| formula | space group | system | experiment | functional | result |
|---|---|---|---|---|---|
| silver(I) sulfite (Ag2SO3) | P21/c, no. 14 | - | volume = 14.69 Å³/atom (diffraction) | r2SCAN | volume 14.6 Å^3/atom |
| germanium(IV) selenide (GeSe2) | Fdd2, no. 43 | - | GeSe2 (amorphous): shear modulus = 11 GPa, Young's modulus = 27.5 GPa | r2SCAN | modulus of rigidity (G) 10 GPa; modulus of elasticity in tension 23 GPa |
| BiSc4Te3 | I4/mmm | - | - | r2SCAN+rVV10 | modulus of rigidity (G) 36 GPa; modulus of elasticity in tension 92 GPa |
| Ti3Si | P42/n, no. 86 | (231) surface plane | - | PBEsol | γ_surf 2.28 J m⁻² |
| Cd2Sb2AsI | C2/c, no. 15 | (110) surface plane | - | r2SCAN+rVV10 | γ_surf 0.39 J m⁻² |
| Ag2In2TeS3 | C2, no. 5 | - | - | r2SCAN+rVV10 | lattice thermal conductivity along the a axis at 300 K from the Boltzmann transport equation with r2SCAN 0.69 W/mK; lattice contribution to the thermal conductivity along b at 300 K (Boltzmann transport, r2SCAN meta-GGA) 0.50 W/mK; κph ∥ c (300 K, BTE, r2SCAN) 0.65 W/mK; cutoff MFP giving half of the total lattice thermal conductivity at 300 K by the BTE with the r2SCAN meta-GGA 5.4 nm; average LTC at 300 K excluding isotope scattering, from r2SCAN Boltzmann transport calculations 0.59 W/mK; 4-phonon to total scattering rate ratio for heat-carrying modes (phonon BTE, r2SCAN, 300 K) 32.3 % |
| WCo7 | P-6m2 | - | - | r2SCAN | volume 11.1 Å^3/atom |
| CuGaSeS | I212121 | - | - | ensemble Monte Carlo (on r2SCAN's valleys corrected by HSE06) | electron ⟨v⟩ over the first 50 nm travelled at F = 100 kV/cm 3.19 10⁷ cm/s; electron drift velocity under an applied field of 100 kV/cm 0.78 10⁷ cm/s |
| Sn7GeO16 | Immm | - | - | r2SCAN | lattice thermal conductivity along the a axis at 300 K from the Boltzmann transport equation with r2SCAN 25.29 W/mK; lattice contribution to the thermal conductivity along b at 300 K (Boltzmann transport, r2SCAN meta-GGA) 24.39 W/mK; κph ∥ c (300 K, BTE, r2SCAN) 28.99 W/mK; cutoff MFP giving half of the total lattice thermal conductivity at 300 K by the BTE with the r2SCAN meta-GGA 73.3 nm; average LTC at 300 K excluding isotope scattering, from r2SCAN Boltzmann transport calculations 27.26 W/mK; 4-phonon to total scattering rate ratio for heat-carrying modes (phonon BTE, r2SCAN, 300 K) 4.0 % |
| Ag2MgSiSe4 | I-4 | - | - | r2SCAN's bands fitted to HSE06's (with spin-orbit coupling) | electronic band gap used (HSE06 hybrid functional, spin-orbit effects included) 2.19 eV |
| Ni2Ru | Immm | (012) surface | - | r2SCAN | γ_surf 2.45 J m⁻² |
| ZnGeTeO6 | P312 | - | - | an optimally tuned hybrid (PBE-based, with a spin-orbit correction) | calculated smallest vertical gap minus fundamental gap at the optimally tuned hybrid level 0.14 eV |
| ZnBeTe2 | P-4m2 | - | - | Boltzmann equation in the hybrid HSE06 | off-diagonal fraction κOD/κL at 300 K from phonon Boltzmann transport at the HSE06 level 0.20 %; HSE06 Boltzmann-transport lattice thermal conductivity anisotropy (highest/lowest direction) at 300 K 1.20; lattice thermal conductivity along the least conductive direction at 300 K (BTE, HSE06) 18.02 W/mK; average phonon linewidth-to-frequency ratio at 300 K from the Boltzmann transport equation with HSE06 0.50 %; κl,avg (HSE06, T = 300 K) 20.4 W/mK |
| Tl2Sb3Te6 | C2/m | - | - | r2SCAN+rVV10, from the Fermi surface | average plasma frequency ωp 2.59 eV |
| SbTe5 | P2/m | (10-2) surface | - | r2SCAN+rVV10 | work function 4.88 eV |
| MgCu2-type BaPt2 | - | - | - | r2SCAN | ΔHf -0.86 eV atom⁻¹ |
| K2NiF4-type Ba2ZrO4 | - | - | - | Boltzmann equation in r2SCAN | proportion of κL due to wave-like phonon tunnelling at 300 K (Boltzmann equation, r2SCAN) 8.31 %; κL,max/κL,min at 300 K (r2SCAN, BTE) 1.34; worst-direction phonon thermal conductivity kph at 300 K (Boltzmann transport, r2SCAN) 2.95 W/mK; average phonon broadening relative to mode frequency at 300 K from the BTE with the r2SCAN functional 4.47 %; BTE-calculated mean phonon thermal conductivity κph at 300 K using the r²SCAN functional 3.61 W/mK |
| SnTe5 | P2/m, no. 10 | - | - | r2SCAN+rVV10 | crystallographic density Dx 6.51 g/cm3; energy relative to competing phases 42 meV atom⁻¹; crystal binding energy relative to isolated atoms 2.72 eV atom⁻¹; density of states at the Fermi energy 0.40 per eV per atom |
| ScTi2N3 | Immm | spin-orbit: if heavy | - | r2SCAN | 300 K resistivity of 8-nm-wide square nanowires from r2SCAN, corrected for spin-orbit interaction where applicable 25.3 μΩ-cm |
| Sr4As2O | I4/mmm, no. 139 | - | - | r2SCAN+rVV10 | modulus of rigidity (G) 37 GPa; modulus of elasticity in tension 90 GPa |
| Ni-diopside (CaNiSi2O6) | - | - | - | r2SCAN | magnetization M 0.00 μB per atom |
| SrIn2P2 | P63/mmc | - | - | strained cells' stresses (r2SCAN) | input longitudinal modulus for the AMSET calculation 104 GPa |
| Fe3B2 | P4/mbm | - | - | r2SCAN+DMFT at 600 K with a fixed double counting, paramagnetic, with an assumed rate for phonons | dc resistivity ρ at T = 600 K (DMFT) 98 μΩ-cm; thermopower at 600 K from DMFT -0.8 μV K⁻¹ |
| CsBaNbS4 | P21/m, no. 11 | (10-1) surface plane | - | r2SCAN | γ_surf 0.20 J m⁻² |
| CoAl3O6 | R3, no. 146 | - | - | r2SCAN, for one domain at 0 K | absolute c-axis piezoelectric strain coefficient d33 0.4 pC/N |
| Li4CaZn2 | R-3m, no. 166 | - | - | r2SCAN, with independent particles | k_film(193 nm) 1.31; real part of the film's complex refractive index at 193 nm 0.43 |
| calcium metaniobate (CaNb2O6) | P21/c, no. 14 | - | CaNb2O6 (Pbcn): volume = 12.41 Å³/atom (diffraction) | r2SCAN | volume 12.4 Å^3/atom |
| Cu2Ta4O11 | C2/c, no. 15 | - | - | strained cells' stresses (r2SCAN) | input longitudinal modulus for the AMSET calculation 255 GPa |
| Rb2TiTeO6 | Fm-3m, no. 225 | - | - | QSGW with the vertex | fundamental gap from vertex-corrected quasiparticle self-consistent GW 3.33 eV; vertex-corrected QSGW direct band gap 3.37 eV |
| GeSb3Te6 | R3, no. 146 | (11-23) surface plane | - | r2SCAN+rVV10 | γ_surf 0.27 J m⁻² |
| Li3Ni4SbO8 | C2/m, no. 12 | - | - | r2SCAN+U | crystallographic density Dx 5.60 g/cm3; energy relative to competing phases 38 meV atom⁻¹ |
| Pb2Te3 | C2/c, no. 15 | - | - | r2SCAN+rVV10 | volume 34.0 Å^3/atom |